Computed values

crystal  symmetry  method  result  measured
La6As2TeSe3  C2/m, no. 12  r2SCAN+rVV10  ε_2^inter(0.5 eV) 21; ε_2^inter(0.75 eV) 4.7; ε_2^inter(1 eV) 2.0; ε_2^inter(1.25 eV) 1.2; ε_2^inter(1.5 eV) 1.1; ε_2^inter(2 eV) 1.6  -
CuSeO3  P-1, no. 2  r2SCAN+U  cell volume per atom 13.6 Å³/atom  volume = 13.20 Å³/atom (diffraction)
BaFe2F8  C2, no. 5  r2SCAN+U  elastic tensor component C46 -15.0 GPa  -
Y3SbO7  P-1, no. 2  DFT (r2SCAN)  elastic tensor component C24 5.3 GPa; elastic tensor component C25 -0.4 GPa; elastic tensor component C26 16.4 GPa; elastic tensor component C34 14.1 GPa; elastic tensor component C35 -11.7 GPa; elastic tensor component C36 9.4 GPa  -